Computed values

Crystal & Symmetry & Functional & Shear modulus μ [GPa] & E [GPa] & lab value \\
\hline
tellurobismuthite (Bi2Te3) & - & r²SCAN+U+rVV10 & 18 & 45 & shear modulus 18 GPa (polycrystal, 300 K, resonant ultrasound), Young's modulus 32 GPa \\
LaAlGe2O7 & No. 14 & DFT-r2SCAN & 63 & 164 & - \\
InNb2O6 & No. 12 & DFT-r2SCAN & 51 & 128 & - \\
CrSbF10 & P21/c & r²SCAN+U & 7 & 16 & - \\